Calculated properties

[PBEsol] orthorhombic SnWO5 [Pmm2]: ΔE_f = -1.80 eV/atom
[PBEsol] ordered WSe1.5Te0.5, two-dimensional structure, uniaxial strain ε_yy = -3%, y in-plane and ⊥ shortest lattice vector (remark: doubtful): ionization potential = 5.17 eV
[optB86b-vdW] CeNi4Si [Cmmm] (remark: doubtful: it includes the strain energy of another functional's geometry): ΔE_f = -0.58 eV/atom
[PBEsol] rhombohedral TlBiS2 [R-3m]: lowest ω_opt(Γ) (< 0 if imaginary) = 42.85 cm⁻¹
[LDA] orthorhombic ZrNbSiGe [Pmm2]: maximum distance from Ge to its first-shell neighbors = 3.326 Å
[PBE] orthorhombic Na3ScAs2 [Cmmm], under 2 GPa pressure: V/N = 28.3 A^3/atom
[PBE] rhombohedral Y2Sc3N5 [R-3m]: lattice constant a = 3.309 Å, cell length c = 40.49 Å, calculated density = 4.965 g cm⁻³, mean nearest-neighbour distance = 2.330 Å, minimum first-shell distance around N = 2.301 Å, maximum distance from N to its first-shell neighbors = 2.397 Å
[r2SCAN] fcc Ir, under 5 GPa pressure: V/N = 14.1 A^3/atom [experimental value: Ir (Fm-3m) at ambient pressure: volume = 14.15 Å³/atom (diffraction)]